Calculated properties

With SevenNet-l3i5 (machine-learned potential), we obtain for hexagonal IrTiGe [P$\bar{6}$m2] (remark: without LO-TO splitting) a highest Γ-point phonon frequency of 201 cm-1. With r2SCAN-L, we obtain for orthorhombic Au$_{5}$Mo [Cmmm] (remark: not the ground state) a calculated electronic band gap of 0.00 eV. Calculations on rhombohedral thallium antimony telluride [R3m] with HSE06 yield a calculated electronic band gap of 0.61 eV. With GW (G₀W₀@r2SCAN), we obtain for hexagonal AgScO$_{2}$ [P6$_{3}$/mmc] (at 4 GPa) a calculated smallest valence-to-conduction band gap at the same k-point of 4.146 eV. Calculations on triclinic nitrogen dioxide [P$\bar{1}$] (at 8 GPa) with rVV10 yield a lowest zone-center optical phonon frequency (negative if imaginary) of 133.5 cm-1. Calculations on hexagonal MoNb$_{4}$C$_{2}$N$_{3}$ [P$\bar{6}$m2] with r2SCAN yield a DOS near E$_{F}$ (about ±0.2 eV) of 0.340 states/eV per atom. With HSE06+D3(BJ), we obtain for TiPtSSe3 [Pm] (+1.5% biaxial strain in the (100) plane) a cell volume per atom of 19.7 Å^3/atom. With BEEF-vdW, we obtain for BaSrLa2Au8 [Immm] a cell volume per atom of 27.0 Å^3/atom. With PBEsol+D3(BJ), we obtain for Ag2CdSnTe4 [I-42m] a calculated electronic band gap of 0.00 eV. Calculations on tetragonal InCuSn$_{2}$ [P4/mmm] with HSE12s (remark: doubtful) yield a ⟨v$_{F}$⟩ of 11.16 10⁵ m/s. With mTASK, we obtain for 1T-PtS2 [P-3m1] a calculated electronic band gap of 1.29 eV. Experimentally, it has a band gap of 0.95 eV. Calculations on cubic InIrFeZr [F$\bar{4}$3m] (at the lattice parameters of TiFeIrIn) with PBEsol yield a magnetic moment per atom of 0.00 μB per atom. Calculations on tetragonal RhTiHf$_{2}$ [P4/mmm] (at the lattice parameters of Hf$_{2}$ZrRh) with LDA yield a calculated electronic band gap of 0.00 eV. With r2SCAN, we obtain for trigonal SnAuSb [P3m1] (at 6 GPa) (remark: without LO-TO splitting) a highest Γ-point phonon frequency of 137 cm-1. With LDA (VWN), we obtain for KAgF2 [P63/mmc] an effective mass of electrons of 0.54 m0. Calculations on PoTeCl2 [C2/m] with rVV10 yield an effective mass of electrons of 0.18 m0. With r2SCAN, we obtain for Pb3Ga2O6 [I4/mmm] a ΔE$_{f}$ of -1.44 eV atom⁻¹. Calculations on Y3AsS2 [P-3m1] with r2SCAN yield a c-axis resistivity–mean free path product of 18.73 10⁻¹⁶ Ω m². Calculations on cubic SnCuRuMg [F$\bar{4}$3m] with r2SCAN+rVV10 yield a ΔE$_{f}$ of -0.06 eV atom⁻¹. Calculations on Te [R-3] with PBEsol (remark: doubtful: it relaxed to a cell whose proportions differ from the given one's by over 8%; without LO-TO splitting) yield a highest Γ-point phonon frequency of 124 cm-1. Experiment gives Te (P3221) a highest zone-centre phonon of 141 cm⁻¹ (Raman at room temperature). With r2SCAN, we obtain for orthorhombic W$_{2}$SiGe [Pmmm] a DOS near E$_{F}$ (about ±0.2 eV) of 0.621 states/eV per atom, a ⟨v$_{F}$⟩ of 6.843 10⁵ m/s, an orientationally averaged unscreened plasma frequency of 8.257 eV and a direction-averaged resistivity scaling figure of merit (ρ$_{0λ}$) of 5.970 10⁻¹⁶ Ω m². With HSEsol, we obtain for trigonal VInCaF$_{6}$ [P312] (-1.5% [0001] uniaxial strain) a lowest zone-center optical phonon frequency (negative if imaginary) of 54.14 cm-1. Calculations on orthorhombic Sn$_{4}$SSe$_{2}$Te [Cmmm] with HISS yield a calculated electronic band gap of 0.00 eV. Calculations on rhombohedral vanadium diselenide [R3m] (at 1 GPa) with rVV10 yield a DOS near E$_{F}$ (about ±0.2 eV) of 0.420 states/eV per atom, a ⟨v$_{F}$⟩ of 1.675 10⁵ m/s, a spin polarization ratio near the Fermi energy of -62.54 % and a largest on-site spin moment of 0.896 μB.